crystal & symmetry & case & theory & volume [Å³/atom] & observed \\
\hline
Cr$_2$O(SO$_4$)$_2$ & C2/c & - & r2SCAN+U & 11.6 & - \\
Ta3Mo3C & P21/m & - & r2SCAN meta-GGA & 15.2 & - \\
PdPtZn$_2$ & I4/mmm & - & BEEF-vdW & 14.8 & - \\
Co$_2$HfGe & Pnma & - & r2SCAN meta-GGA & 14.1 & - \\
CuHgPCl & P2/m & - & r2SCAN+rVV10 & 20.8 & - \\
WFe$_3$P$_2$ & Pmn2$_1$ & - & r2SCAN meta-GGA & 11.6 & - \\
IrTaO5 & P21/c & - & r2SCAN+rVV10 & 11.3 & - \\
CuHfVO5 & P21/c & - & r2SCAN meta-GGA & 10.7 & - \\
Fe$_2$O(O$_2$)$_2$ & Imm2 & - & r2SCAN+U & 11.8 & - \\
Pt3AlO2 & R-3m & - & r2SCAN meta-GGA & 12.0 & - \\
Ir$_3$BSb & P2$_1$/m & - & r2SCAN+rVV10 & 15.5 & - \\
(SCl$_3$)(ICl$_4$) & P2$_1$/c & - & HSE06+D3 & 27.6 & - \\
YCo$_3$Ag$_3$ & Cmcm & - & r2SCAN meta-GGA & 16.2 & - \\
Mg$_3$VO$_4$ & Cmm2 & - & r2SCAN meta-GGA & 9.4 & - \\
CoIr & R$\bar{3}$m & - & r2SCAN meta-GGA & 12.8 & - \\
Ni$_2$Pd$_3$Cu & P4/mmm & - & r2SCAN meta-GGA & 13.0 & - \\
CuIr$_2$O$_6$ & P4$_2$/mnm & - & r2SCAN+U+rVV10 & 10.3 & - \\
GeW2S6 & P-6m2 & - & r2SCAN+rVV10 & 19.2 & - \\
Si$_4$CF$_{12}$ & I23 & - & rev-vdW-DF2 & 15.6 & - \\
CoSnNbO$_6$ & P$\bar{3}$1m & - & r2SCAN+U+rVV10 & 10.6 & - \\
hematite (ferric oxide) & - & - & r2SCAN+U+rVV10 & 10.1 & volume = 10.04 Å³/atom (diffraction) \\
LaYIrO$_5$ & Pnma & - & r2SCAN meta-GGA & 14.5 & - \\
TiSi$_2$O$_5$ & Immm & - & r2SCAN+U & 13.6 & - \\
AuIr$_4$Te$_{10}$ & C2/m & no spin & r2SCAN+rVV10 & 24.8 & - \\
CsRbCu$_4$F$_{12}$ & I$\bar{4}$m2 & - & r2SCAN+rVV10 & 14.4 & - \\
LaBi3O6 & Cmcm & - & r2SCAN+rVV10 & 16.6 & - \\
Ca$_2$MnFeO$_5$ & Pnma & - & r2SCAN+U & 12.3 & - \\
InAlAs2 & Pna21 & - & r2SCAN meta-GGA & 25.4 & - \\
NiCoIr$_2$O$_6$ & Pmn2$_1$ & - & r2SCAN+U & 10.4 & - \\
Sn$_2$Nb$_2$O$_5$ & P2$_1$/c & - & r2SCAN+rVV10 & 15.3 & - \\
Sr$_3$Co$_2$Rh$_2$ & Immm & - & r2SCAN meta-GGA & 24.5 & - \\
Ca2Y2O5 & C2/m & - & r2SCAN meta-GGA & 15.4 & - \\